First-principles data

compound  symmetry  system  measured  functional  remark  result
MgZrTiO₅  Amm2  -  -  DFT-HSE06  -  theoretical bandgap 4.74 eV
SiSn  P6₃mc  -  -  GFN1-xTB (tight binding)  -  cell volume per atom 27.5 Å³ per atom
Ge₃Si₃N₈  C2  +3% (001) biaxial strain, out-of-plane dimension fixed  -  r2SCAN+D3(BJ)  -  theoretical bandgap 2.85 eV
Mo₂Se₃Te  P3m1  +0.75% biaxial strain parallel to (0001)  -  PBE+D3(BJ)  -  harmonic average of the effective mass of holes over crystal directions 1.064 m_0; E_strain 1.465 meV/atom; average of the two in-plane principal stresses (tension taken as positive) 1.487 GPa
SnPtS₂Se₂  -  atomically thin sheet, uniaxial strain of +2% in the sheet plane, transverse to the shortest primitive vector  -  MACE-MPA-0+D3(BJ) (machine-learned potential)  -  E_strain 3.159 meV/atom; uniaxial membrane stress (negative in compression) 1.305 N/m
Cu3Au-type MnPt₃  -  -  saturation moment per atom = 1.01 μB  DFT-PBE  -  magnetic moment 1.07 Bohr magnetons per atom
w-BN  P6₃mc  uniaxial [112̄0] strain of -1%  -  DFT-PBEsol  -  E_strain 1.769 meV/atom; σ (uniaxial, tension positive) -9.398 GPa
NiAs-type CrTe  P63/mmc  +2% biaxial strain in the (0001) plane, other dimensions held  unstrained CrTe (P63/mmc): saturation moment per atom = 1.25 μB  DFT-r2SCAN  not the ground state  magnetic moment 0.00 Bohr magnetons per atom
sphalerite (ZnS)  -  uniaxial [001] strain of -1.6%  -  Stillinger-Weber (force field)  -  E_strain 0.853 meV/atom; σ (uniaxial, tension positive) -0.863 GPa
Cd₅Hg₃Te₈  Pm  +1.5% biaxial strain parallel to (010)  -  DFT (LDA)  -  cell volume per atom 33.8 Å³ per atom
CsCl-type ZrRu  -  -  -  LAK  -  near-Fermi-level density of states (DOS, window half-width ≈ 0.2 eV) 0.222 states/eV per atom; average vF 7.762 10⁵ m/s
Na₃CaYSe₄  P4̄3m  -  -  DFT-PBE  -  lowest zone-center optical phonon frequency (negative if imaginary) 48.22 cm-1